Simulation summary

formula, symmetry, functional, "mean atomic volume at room temperature (r²SCAN, lattice vibrations included) [Å³ per atom]", experimental value
Sn2ZrO6, "Cmmm, #65", "r2SCAN, at 300 K with vibrations", 12.46, -
Ga2InScS6, "P31, #144", "r2SCAN, at 300 K with vibrations", 24.07, -
Sn3ZrO8, "Pmn21, #31", "r2SCAN, at 300 K with vibrations", 12.37, -
Cu3Si, P63/mmc, "r2SCAN, at 300 K with vibrations", 11.84, -
GaSbO4, "I41md, #109", "r2SCAN, at 300 K with vibrations", 10.85, -
IrLa6O12, "R-3, #148", "r2SCAN, at 300 K with vibrations", 16.19, -
double perovskite IrMgCa2O6, -, "r2SCAN, at 300 K with vibrations", 11.62, -
Na5Nd4Si4O16F, I-4, "r2SCAN, at 300 K with vibrations", 13.18, -
Re6Sr4O19, "I23, #197", "r2SCAN, at 300 K with vibrations", 13.62, -
CuLaO2, "P63/mmc, #194", "r2SCAN, at 300 K with vibrations", 18.20, CuLaO2 (R-3m): volume 18.10 Å³/atom (diffraction)
Al8Si15As9, "P-4m2, #115", "r2SCAN, at 300 K with vibrations", 21.64, -
Sn3GeO8, "Immm, #71", "r2SCAN, at 300 K with vibrations", 11.48, -
BiSrNa, "P-62m, #189", "r2SCAN, at 300 K with vibrations", 34.20, -
Zn2Ag9Si2, "I-43m, #217", "r2SCAN, at 300 K with vibrations", 16.81, -
Mg4V2O9, P-3c1, "r2SCAN, at 300 K with vibrations", 10.05, -
Zn3Ag6Cu2Si2, "Pmma, #51", "r2SCAN, at 300 K with vibrations", 15.78, -